compound  symmetry  system  functional  remark  result  lab value
Y4GaAu3  Cm  -  r²SCAN  -  density of states within about 0.4 eV of the Fermi level 0.661 states/eV per atom; shear modulus (Hill average) 29.77 GPa; Young's modulus (Hill average) 79.70 GPa; highest zone-centre vibration of the computed cell 178.2 cm⁻¹; Poisson's ratio (Hill average) 0.339; longitudinal speed of sound in a polycrystal 3.711 km/s  -
CHfSZr  No. 160  neutral carbon monovacancy, pure-element reservoirs, 28-atom supercell  r²SCAN  -  formation energy 3.8 eV  -
KO2Rh  No. 166  substitutional nitrogen impurity at the oxygen site, N doping level: 25%  LDA (VWN)  doubtful: the moment doesn't fit the electron count, so bands are partly filled on this k-mesh  net spin moment of the cell 0.547 μB; largest spin moment on one atom 0.257 μB  -
O6RuSrTe  No. 149  -  r²SCAN+rVV10  -  volume 14 Å³/atom  -
LaNi2Zn5  -  (010) film, about 7 Å thick (on the ordered crystal's own axes), with Hg for the outermost Zn  GGA-PBEsol  doubtful  density of states within about 0.2 eV of the Fermi level 0.596 states/eV per atom  -
Mg4ZnGa  -  (110) film, about 12 Å thick  r²SCAN-L  doubtful  density of states within about 0.2 eV of the Fermi level 0.466 states/eV per atom  -
Ag3BrSe3Te  No. 160  substitutional nitrogen impurity at the selenium site, 1 of 12 replaced  r²SCAN  -  substitution energy 2.8 eV  -
CdSnO3  P21/m  (010) surface, 6.5 Å film  HSE  -  surface energy 1.1 J/m2  -
WVO4  Pmn21  (010) surface, 9.4 Å film  r²SCAN  -  surface energy 1.1 J/m2  -
NbFeNi2  I4/mmm  (100) surface, 5.4 Å film  r²SCAN  doubtful: it includes the strain energy of another functional's geometry  surface energy 2.5 J/m2  -
Ca2Pd6Sn  P-3  neutral O interstitial, 27-atom cell, from the pure elements  HSE  doubtful: it includes the strain energy of another functional's geometry  formation energy -1.0 eV  -
AlB3N4  No. 160  (11-20) facet, thickness t = 4.0 Å  GGA-PBEsol  -  ionization energy 5.3 eV  -
CCaO3  No. 2  (001) facet, thickness t = 18.7 Å  HSE  -  calculated band gap 6.2 eV  -
rock-salt AsPu  -  -  GGA-PBEsol  -  formation energy -1.1 eV/atom  -
ScSeCl  -  sheet  HSE12  -  calculated widest gap near the Fermi level 2.772 eV; calculated gap between filled and empty levels 2.772 eV  -
Co3Ni  P63/mmc  (10-10) surface, 8.5 Å film  HISS  doubtful: the cells may be in different spin or electronic states, so their differences needn't come from the stated change  net magnetic moment 1.6 μB/atom  -
SrCa3O12  C2  -  HSE  -  density 3.233 g/cm³; mean distance to the nearest neighbour 1.676 Å; lattice constant a 13.22 Å; lattice constant b 5.753 Å; lattice constant c 6.077 Å; β of the conventional cell 117.3 °  -
Al2SnWO8  Cm  neutral Al interstitial, 36-atom cell  r²SCAN0  doubtful  calculated widest gap near the Fermi level 2.067 eV  -
Ge2LaNi4  No. 140  (101) facet, thickness t = 5.2 Å  r²SCAN  -  surface energy 1.3 J/m2  -
Pd12CuSb3  P4/mmm  neutral Pd vacancy (site 5 of 5), 32-atom cell, from the pure elements  BEEF-vdW  doubtful: it includes the strain energy of another functional's geometry  formation energy 0.6 eV  -
EuMoO4  I41/a  (001) surface, 8.6 Å film  HSE  -  largest spin moment on one atom 6.776 μB  -
LaSe5Y4  No. 166  (11-20) facet, thickness t = 8.1 Å  HSE  -  calculated band gap 0.0 eV  -
Ge2S3Se5Sn2  -  substitutional gallium impurity at the germanium site (next to 2 S and 4 Se) in a sheet, 1 of 4 replaced  rev-vdW-DF2  doubtful  work function 6.3 eV  -
Nb5Ti  No. 12  substitutional hafnium impurity at the titanium site, 1 of 4 replaced  r²SCAN  -  lattice constant a 4.673 Å; lattice constant b 13.98 Å; lattice constant c 3.317 Å; mean distance from the doped site to its 8 nearest neighbours 2.935 Å; change in volume per atom 1.158 %  -
SrAgBiSe3  P21/m  (010) surface, 8.4 Å film  DFT-LDA  doubtful: it includes the strain energy of another functional's geometry  surface energy 0.6 J/m2  -
LiO  No. 136  substitutional sodium impurity at the lithium site, 1 of 16 replaced  HSE  -  calculated widest gap near the Fermi level 5.392 eV; calculated gap between filled and empty levels 5.392 eV  undoped LiO (P63/mmc): optical gap = 3.0 eV (powder, 295 K, UV/Vis diffuse reflectance)
AsSb2Se2  No. 12  two-dimensional structure, 2-layer stack  rVV10  -  electron affinity 4.1 eV  -
GeSi7  No. 1  substitutional phosphorus impurity at the silicon site (site 6 of 14), 1 of 28 replaced  DFT-LDA  doubtful: it includes the strain energy of another functional's geometry  substitution energy 0.1 eV  -
InGa3PAs3  P1  Pb substituting for Ga (next to 3 As and 1 P), 1 in 12  r²SCAN  doubtful  substitution energy 1.7 eV  -
c-N4Zr3  No. 220  substitutional rhenium impurity at the zirconium site, 1 of 12 replaced  DFT-LDA  doubtful: it includes the strain energy of another functional's geometry  substitution energy 5.7 eV  -
As4In7N2P  No. 44  -  HSE12  -  calculated gap between filled and empty levels 0.132 eV  -
Co2NiCu2  R-3m  -  GGA-PBEsol  -  elastic constant C13 109.2 GPa; elastic constant C33 369.1 GPa; elastic constant C44 73.53 GPa; largest spin moment on one atom 1.642 μB; Poisson's ratio (Hill average) 0.312; longitudinal speed of sound in a polycrystal 5.826 km/s  -